Computed values

Compound & Symmetry & Case & Functional & Remark & Result & measured \\
\hline
PdHg & P213 & (001) surface, 13.0 Å film & PBEsol & - & γ$_{surf}$ 0.8 J m⁻² & - \\
MgMnSe2O8 & I-4m2 & - & r2SCAN+rVV10 & - & calculated largest energy gap near the Fermi level 1.776 eV; calculated E$_{gap}$ (HOMO-LUMO) 1.776 eV & - \\
AgCu$_{2}$MnSe$_{4}$ & I-42m & - & r2SCAN & - & density of states within about 0.4 eV of the Fermi energy 0.538 states/eV per atom; spin polarization near E$_{F}$ 41.93 %; max. atomic spin moment m$_{s}$ 3.302 Bohr magnetons & - \\
KRhTe$_{2}$ & R3m & (11-20) surface, slab thickness = 10.2 Å & PBEsol & - & average nearest-neighbor distance 2.793 Å; film thickness t from the outermost nuclear positions 9.088 Å; minimum distance between any two atoms 2.523 Å & - \\
Ta$_{2}$V$_{3}$Mo & R-3m & neutral antisite tantalum on the vanadium sublattice, calculated in a cell of 24 atoms & r2SCAN & - & density of states within about 0.4 eV of the Fermi energy 0.641 states/eV per atom & - \\
ordered NbW$_{1.5}$Mo$_{0.5}$C$_{3}$ & Pmm2 & neutral tungsten-site vacancy (site 3 of 3), calculated in a cell of 48 atoms & r2SCAN+SOC & - & density of states within about 0.4 eV of the Fermi energy 0.412 states/eV per atom & - \\
Heusler MnCo2Si & Fm-3m & As substituting for Mn, 1 in 8 & PBEsol & - & density of states within about 0.4 eV of the Fermi energy 0.403 states/eV per atom; spin polarization near E$_{F}$ 37.55 %; total spin moment m$_{s}$ of the cell 38 Bohr magnetons; max. atomic spin moment m$_{s}$ 3.012 Bohr magnetons & - \\
ordered Cd$_{0.5}$Zn$_{0.5}$O & Pna2$_{1}$ & (010) surface, slab thickness = 6.9 Å & PBEsol & - & CBM depth below vacuum 5.0 eV & - \\
Ta$_{5}$Ti$_{3}$C$_{8}$ & C222 & neutral titanium-site vacancy (site 2 of 2), 32-atom cell, chemical potentials of the pure elements & r2SCAN & - & formation energy 5.9 eV & - \\
Ag$_{2}$HgSiS$_{4}$ & Pmn2$_{1}$ & - & r2SCAN & - & directionally averaged hole effective mass (harmonic mean) 0.867 m₀ & - \\
Sc$_{3}$Ru$_{2}$Al & P4/mmm & (110) surface, slab thickness = 4.6 Å & r2SCAN & doubtful & density of states within about 0.2 eV of the Fermi energy 0.541 states/eV per atom & - \\
Co$_{2}$CuNiP$_{2}$ & P-4m2 & - & HSE06 & - & calculated bandgap 0.0 eV & - \\
CsInVCl$_{6}$ & P312 & - & MACE-MPA-0 (machine-learned potential) & not the ground state & E$_{form}$ -1.5 eV/atom & - \\
NbMoCo$_{6}$ & Pmm2 & - & r2SCAN+rVV10 & - & density of states within about 0.4 eV of the Fermi energy 0.854 states/eV per atom; spin polarization near E$_{F}$ -41.00 %; max. atomic spin moment m$_{s}$ 1.393 Bohr magnetons & - \\
chromia (Cr$_{2}$O$_{3}$) & Immm & - & LDA+U & not the ground state & max. atomic spin moment m$_{s}$ 2.835 Bohr magnetons & Cr2O3 (corundum, R-3c): ordered moment 2.8 μB (for Cr, neutron diffraction) \\
Co$_{2}$PtCu$_{5}$ & Cmmm & neutral copper-site vacancy (next to 4 Co, 6 Cu and 2 Pt), 32-atom cell, chemical potentials of the pure elements & r2SCAN & - & formation energy 1.0 eV & - \\
MgCdZnS$_{3}$ & Imm2 & - & PET-OMat-S+D3(BJ) (machine-learned potential) & - & min. optical phonon freq. at Γ (imag. as negative) 57.70 cm-1 & - \\
FeCo8 & C2/m & - & BEEF-vdW & - & total magnetic moment per atom 1.7 μ_B/atom & - \\
Si3Ge2C & Cmc21 & - & HSE06 & - & volume 17 Å3/atom & - \\
Rb$_{2}$ReI$_{6}$ & Fm-3m & (111) surface, slab thickness = 19.4 Å & HSE12 & not the ground state & CBM depth below vacuum 3.8 eV & - \\
Mn$_{2}$Co$_{4}$PbSb & P4/mmm & - & OFR2 & - & density of states within about 0.4 eV of the Fermi energy 0.338 states/eV per atom; spin polarization near E$_{F}$ 64.20 %; max. atomic spin moment m$_{s}$ 3.506 Bohr magnetons & - \\
MnCo$_{2}$Sn & P4/mmm & - & BEEF-vdW & doubtful: it includes the strain energy of another functional's geometry & E$_{form}$ 0.0 eV/atom & MnCo2Sn (Fm-3m): formation enthalpy -62.41 kJ/mol, or -0.1617 eV/atom (powder, 298 K, high-temperature direct synthesis calorimetry) \\
scheelite-type barium molybdate & I4$_{1}$/a & tin-for-molybdenum substitution, 1 out of 8 & PBEsol & - & total spin moment m$_{s}$ of the cell 2 Bohr magnetons; max. atomic spin moment m$_{s}$ 0.362 Bohr magnetons & - \\
TaAsO$_{5}$ & - & (100)-oriented film, thickness: approx. 10 Å, indexing: ordered cell & MS0 & - & CBM depth below vacuum 5.4 eV & - \\